Calculated properties

MgTa2O6 in P42/mnm / HSE06 / calculated direct band gap: 4.495 eV [experiment: band gap 4.28 eV (absorption edge in optical transmission)]
potassium silver copper telluride (K2AgCuTe2) in #187 / GW (G0W0 from HSE06) / calculated direct band gap: 1.663 eV
magnesium cadmium mercury sulfide (MgCd3Hg2S6) in #156, -0.8% [11-20] uniaxial strain / SevenNet-l3i5+D3(BJ) (machine-learned potential) / total energy per atom referenced to zero strain: 0.187 meV per atom / applied uniaxial stress (σ > 0 for tension): -0.301 GPa
hafnium tantalum aluminum carbide (Hf3TaAl2C2) in #156 / PET-MAD-S 1.6 (machine-learned potential) / V/N: 15.8 Å3/atom